Calculated properties

BaSc2TiO6 in R32 | MACE-MPA-0 (machine-learned potential) | atomic volume 13.7 Å^3/atom
rhombohedral GaInZn₃O₆ in R3m | r²SCAN+D3(BJ) | me* 0.22 m_e; vs measured: GaInZn3O6 (R-3m): electron mass = 0.2 m_e (Seebeck coefficient against carrier density)
monoclinic Sn₂GeSiO₈ in Pm | DFT (PBE) | minimum first-shell distance around Si 1.772 Å | maximum distance from Si to its first-shell neighbors 1.923 Å
trigonal Al₅InN₅P in P3m1 | DFT (LDA) | heat of formation -1.28 eV per atom
tetragonal VTaCu₆Se₈ in P-4m2, ε_biax = +2% in the (001) plane, all other strains zero | MACE-MPA-0 (machine-learned potential) | E_strained − E_unstrained 4.536 meV/atom | avg. in-plane stress (+ = tension) 1.508 GPa
monoclinic ZrHf₃Se₈ in C2/m, ε_biax = +2% in the (100) plane, all other strains zero | PET-OMat-S+D3(BJ) (machine-learned potential) | E_strained − E_unstrained 8.525 meV/atom | avg. in-plane stress (+ = tension) 2.690 GPa
omeiite (OsAs₂) in Pnnm | DFT (r2SCAN) | lowest optical-branch frequency at the BZ center (negative for an imaginary mode) 138.5 cm^-1
tetragonal SnO₂ in I4/m, -0.8% strain applied along the [001] axis | DFT (PBE) | me* 0.30 m_e; vs measured: unstrained SnO2 (P42/mnm): electron mass = 0.3 m_e (density-of-states)
hexagonal Al₂Ni₇Si₂ in P-6m2 | PET-OMat-S (machine-learned potential) (remark: without LO-TO splitting) | maximum zone-center phonon frequency (no LO-TO splitting) 426 cm^-1
tetragonal Sc₂YN₃ in I4/mmm, -2.25% (110) biaxial strain | AM05 | average DOS within approximately ±0.2 eV of the Fermi level 0.032 states/eV per atom | E_strained − E_unstrained 18.36 meV/atom | avg. in-plane stress (+ = tension) -11.06 GPa
hexagonal AgCaGe in P-62m, +1% (0001) biaxial strain | vdW-DF-C09 | average DOS within approximately ±0.2 eV of the Fermi level 0.562 states/eV per atom | E_strained − E_unstrained 1.835 meV/atom | avg. in-plane stress (+ = tension) 1.096 GPa
trigonal Mo₂S₃Se in P3m1, +3% (0001) biaxial strain | PBE+D3(BJ) | E_strained − E_unstrained 24.34 meV/atom | avg. in-plane stress (+ = tension) 7.157 GPa